First-principles data

- K2PtC2(11-20) surface (space group P-3m1), 10.2 Å film: MACE-MPA-0 (machine-learned potential) surface formation energy 0.33 J/m^2
- CoFe (space group Cmme), (010) surface, 6.0 Å film: GGA-PBE near-Fermi-level density of states (DOS, window half-width ≈ 0.2 eV) 1.002 states/eV per atom, spin polarization near the Fermi level -69.03 %, largest local spin magnetic moment μ_spin 2.737 μ_B
- YPtCd, (110) film, about 8 Å thick, with Hg for the outermost Cd: GGA-PBEsol near-Fermi-level density of states (DOS, window half-width ≈ 0.2 eV) 0.634 states/eV per atom
- Al6SbP2As3 (space group P31m): PET-OMAD-S+D3(BJ) (machine-learned potential) formation enthalpy -0.34 eV/atom
- Ge3Si5 (space group P1), Al substituting for Ge (site 1 of 3), 1 in 12: PET-OMAD-S (machine-learned potential) ΔE_sub 0.46 eV
- AgAl(11-20) surface (space group P-6m2), 8.9 Å film: GGA-PBE WF 4.09 eV
- tetragonal Mn2As (space group P4/nmm), Si substituting for As, 1 in 8: GGA-PBE near-Fermi-level density of states (DOS, window half-width ≈ 0.4 eV) 0.689 states/eV per atom, spin polarization near the Fermi level -22.10 %, net μ_spin per cell 40.29 μ_B, largest local spin magnetic moment μ_spin 3.095 μ_B
- MgCu2 (space group R-3m), Au_Mg, under -1.5% of biaxial strain in the (111) plane, 1 in 8: GGA-PBEsol lattice parameter a 4.835 angstrom, c 12.11 angstrom, ⟨d⟩ from the doped site to its 16 NNs 2.871 angstrom, relative change in mean atomic volume -0.463 %
- Mg2STe (space group Pmn21): GGA-PBEsol highest Gamma-point phonon wavenumber of the calculated cell 337.5 cm^-1
- delafossite PdCoO2(11-20) surface, 8.6 Å film: GGA-PBE surface formation energy 1.47 J/m^2
- C15 TaCo2, Zn_Co, 1 in 16: GGA-PBE ΔE_sub 0.38 eV
- cubic RuSe2(001) surface, 11.9 Å film: HSE06@PBE calculated VBM–CBM gap 1.19 eV; vs expt.: bulk RuSe2 (Pa-3): band gap = 0.9 eV
- BiSbSe3 (space group Cm): HSE06@PBE (remark: doubtful: the step to a band edge, which was taken from another method's bands, may not hold here) calculated VBM–CBM gap 0.60 eV
- SnZnSeTe(11-20) surface (space group R3m), 6.1 Å film: GGA-PBEsol IP 4.56 eV
- HfZrS4(010) surface (space group P21/m), 3.8 Å film: GGA-PBE CBM depth below vacuum 4.57 eV
- ilmenite-type ZnSnO3 (space group R-3), Ge_Sn, 1 in 8: HSE06@PBE calculated largest gap near EF 3.350 eV, calculated gap between the highest occupied and lowest unoccupied levels 3.350 eV; vs expt.: undoped ZnSnO3 (R-3): optical gap = 3.7 eV (at an unstated temperature, by optical absorption)